Simulation summary

Q: What does WC give for ZrNbC (P-62m) (remark: doubtful: it includes the strain energy of another functional's geometry)?
A: The formation enthalpy is -0.14 eV atom⁻¹.

Task: estimate the GAM result for In3Al2P2Sb3 (R3m).
Answer: bulk modulus K 44 GPa

Task: estimate the r2SCAN+D3(BJ) result for AlCs<sub>2</sub>F<sub>6</sub>Na (No. 225).
Answer: ε<sub>s</sub> 6.4

Q: What does DFT-r2SCAN give for Co<sub>2</sub>Sb<sub>2</sub>Zr (No. 139) (remark: without LO-TO splitting)?
A: The maximum zone-center phonon frequency (no LO-TO splitting) is 285 cm-1.

Task: estimate the DFT-r2SCAN result for CoIrNb (No. 194) (at a pressure of 8 GPa).
Answer: min. optical phonon freq. at Γ (imag. as negative) 118.8 cm-1

Task: estimate the r2SCAN+rVV10 result for NbRbSe<sub>4</sub>Tl<sub>2</sub> (No. 121) (remark: doubtful).
Answer: conduction-band effective mass 1.05 m_e

Q: What does DFT (LDA) give for BaGeTe2 (R-3m) (remark: doubtful)?
A: The conduction-band effective mass is 0.18 m_e.

Q: What does r2SCAN+rVV10 give for CdHgSTe (Pmm2) (+0.8% biaxial strain in the (001) plane)?
A: The cell volume per atom is 29.7 Å³ per atom.

Q: What does PET-OMat-S (machine-learned potential) give for Al<sub>2</sub>As<sub>7</sub>Ga<sub>4</sub>In (No. 160) (remark: without LO-TO splitting)?
A: The maximum zone-center phonon frequency (no LO-TO splitting) is 359 cm-1.

Q: What does SCAN+rVV10 give for NaLaHfSnO6 (R3)?
A: The cell volume per atom is 12.8 Å³ per atom.

Q: What does PET-MAD-S 1.6 (machine-learned potential) give for Al<sub>2</sub>CaGe<sub>2</sub> (No. 12)?
A: The cell volume per atom is 21.6 Å³ per atom.
In experiments on Al2CaGe2 (P-3m1), the volume is 21.68 Å³/atom (293 K, diffraction).

Q: What does DFT-r2SCAN give for HfNiSi<sub>3</sub>Zr (No. 38) (lattice parameters set to ZrTiNiSi<sub>3</sub> values)?
A: The min. optical phonon freq. at Γ (imag. as negative) is 128.3 cm-1.